crystal  space group  case  experiment  method  remark  result
NbPbF$_{6}$  Fm-3m, cubic  -  -  r2SCAN meta-GGA  -  bulk elastic modulus 54 GPa
PbSn$_{4}$SiN$_{2}$  P2/m, monoclinic  -  -  rev-vdW-DF2  -  calculated band gap 0.00 eV
Ti$_{2}$FeSi$_{2}$  C2/m, monoclinic  -3% biaxial strain in the (001) plane  -  mBEEF  -  power reflection coefficient at 589 nm 52.87 %; n(589 nm) 3.427; extinction coefficient κ (λ = 589 nm) 3.080; n(193 nm) 2.063; extinction coefficient κ (λ = 193 nm) 2.091
GdInS2  R-3m  -  -  HSE06 hybrid DFT  doubtful: it includes the strain energy of another functional's geometry  enthalpy of formation -1.49 eV atom⁻¹
Sc$_{3}$InO$_{6}$  Cm, monoclinic  -  -  SevenNet-0 (machine-learned potential)  -  bulk elastic modulus 137 GPa
CsRbCd2SbAs  Amm2  -  -  DFT-LDA  doubtful: it includes the strain energy of another functional's geometry  enthalpy of formation -0.41 eV atom⁻¹
W$_{2}$NbTa  Fm-3m, cubic  -  -  GGA-PBEsol  -  bulk elastic modulus 259 GPa
Zn$_{2}$Si$_{2}$PSb$_{2}$As  C2, monoclinic  -  -  HSE06 hybrid DFT  -  a 12.67 Å; b 5.833 Å; unit cell dimension c 5.745 Å; mass density 4.691 g/cm3; average nearest-neighbor distance 2.403 Å; lattice angle β of the conventional cell 116.6 deg
PtCo$_{2}$FeN  P4/mmm, tetragonal  at 9 GPa  -  GGA-PBEsol  -  volumetric change -3.172 %
Co$_{4}$Ti$_{3}$  I4/mmm, tetragonal  -  -  GGA-PBEsol  -  elastic constant C$_{13}$ 128.6 GPa; elastic constant C$_{33}$ 248.8 GPa; elastic constant C$_{44}$ 78.51 GPa; largest atomic spin magnetic moment 1.261 μ_B; Poisson's ratio (Voigt–Reuss–Hill average) 0.326; polycrystalline longitudinal sound velocity 6.017 km s⁻¹
Hg$_{3}$MgSe$_{4}$  Pc, monoclinic  +1% uniaxial strain along [001]  -  GGA-PBEsol  -  atomic volume 28.3 A^3/atom
Sn$_{3}$Co$_{2}$  R-3c, rhombohedral  -  -  BEEF-vdW  -  calculated band gap 0.00 eV
manganese selenate  Cmcm, orthorhombic  -1.5% biaxial strain in the (001) plane  -  r2SCAN meta-GGA  -  longest center-to-vertex distance in the O coordination polyhedron 1.676 Å; strain component in the direction normal to (001) 1.726 %
Cu$_{8}$Fe  I4/mmm, tetragonal  -  -  OFR2  -  N(E) within ~0.2 eV of E$_{F}$ 0.612 states/eV per atom; electron spin polarization in an energy window around E$_{F}$ -52.89 %; largest atomic spin magnetic moment 2.668 μ_B
ZnCoLa  P-62m, hexagonal  -  -  SevenNet-0 (machine-learned potential)  -  bulk elastic modulus 73 GPa
AlInAs$_{2}$  P3m1, trigonal  -1% biaxial strain in the (11-20) plane  -  PET-OMAD-S (machine-learned potential)  -  atomic volume 25.2 A^3/atom
C$_{7}$H$_{3}$IN$_{4}$  P2$_{1}$, monoclinic  at 4.5 GPa  -  rVV10  without LO-TO splitting  ω$_{max}$(Γ) 3170 1/cm
austenite (iron)  -  -1% uniaxial strain along [110]  unstrained Fe (Fm-3m): volume = 11.89 Å³/atom (diffraction)  GGA-PBEsol  -  atomic volume 9.8 A^3/atom
NbK$_{2}$Cl$_{2}$Br$_{4}$  C2/m, monoclinic  at 0.5 GPa  -  r2SCAN meta-GGA  -  N(E) within ~0.2 eV of E$_{F}$ 1.007 states/eV per atom
Cd2Hg2Se3Te  P3m1  -  -  Stillinger-Weber (force field)  -  polycrystalline shear modulus in the Voigt-Reuss-Hill approximation 21.21 GPa; Young's modulus (Voigt–Reuss–Hill average) 55.59 GPa; elastic constant C$_{11}$ 77.78 GPa; elastic constant C$_{12}$ 35.52 GPa; elastic constant C$_{13}$ 32.29 GPa; elastic constant C$_{33}$ 83.64 GPa
CuAg$_{2}$AsS$_{4}$  Aem2, orthorhombic  -  -  mTASK  -  N(E) within ~0.4 eV of E$_{F}$ 0.497 states/eV per atom
SnHgPb$_{2}$S$_{4}$  R-3m, rhombohedral  -  -  PET-OMAD-S (machine-learned potential)  doubtful: the cell is unstable against strain in DFT  elastic constant C$_{11}$ 50.48 GPa; elastic constant C$_{12}$ 82.65 GPa; elastic constant C$_{13}$ 49.94 GPa; elastic constant C$_{33}$ 77.20 GPa; elastic constant C$_{44}$ -21.79 GPa
C$_{6}$Br$_{6}$  P2$_{1}$/c, monoclinic  on the lattice of C6I6  -  BEEF-vdW  -  electron effective mass m* 0.68 m0
SnCdLi$_{2}$S$_{4}$  I-42m, tetragonal  -  -  r2SCAN meta-GGA  -  mass density 3.419 g/cm3; average nearest-neighbor distance 2.429 Å; a 5.666 Å; unit cell dimension c 11.29 Å; average Li-site bond length (4 nearest neighbors) 2.422 Å
NiAs-type beryllium telluride  -  -  -  GGA-PBEsol  -  atomic volume 18.7 A^3/atom
Pt$_{2}$InYO$_{7}$  Imma, orthorhombic  -  -  GGA-PBEsol  -  enthalpy of formation -1.64 eV atom⁻¹
Cd$_{5}$S$_{3}$Te$_{2}$  Imm2, orthorhombic  +1.5% biaxial strain in the (010) plane  -  r2SCAN meta-GGA  doubtful: two programs disagree under PBEsol  strain energy per atom 2.820 meV atom⁻¹
FeZr$_{2}$Hf$_{4}$As$_{2}$  Amm2, orthorhombic  -  -  GGA-PBEsol  -  calculated band gap 0.00 eV
moganite (silica)  -  -3% uniaxial strain along [100]  -  r2SCAN meta-GGA  -  longest center-to-vertex distance in the O coordination polyhedron 1.620 Å; mean ε$_{trans}$ 0.392 %
Al$_{5}$CuNi$_{2}$Co$_{2}$  P2/m, monoclinic  -  -  SevenNet-l3i5 (machine-learned potential)  -  bulk elastic modulus 156 GPa
LiKSO4  I-4  -  -  r2SCAN meta-GGA  -  calculated minimum direct band gap 6.012 eV
W$_{2}$V  I4/mmm, tetragonal  -  -  GGA-PBEsol  -  N(E) within ~0.2 eV of E$_{F}$ 0.434 states/eV per atom; average v$_{F}$ 7.124 10⁵ m/s